First-principles data

compound	space group	system	theory	calculated smallest direct gap [eV]	measured
LiBO₂ (lithium metaborate)	P2₁/c, monoclinic	at 2 GPa	HSE06@PBE	7.955	LiBO2 (P21/c) at ambient pressure: optical gap = 7.56 eV (vacuum-UV transmission cutoff)
LaAgO2	R-3m	+2% uniaxial strain along [0001], other dimensions held	PBE	3.179	-
BaGeF2I2	R-3m	on the lattice of PbGeF2I2	LDA	0.870	-
BiGaS₃	-	sheet	HSE06@PBE	2.662	-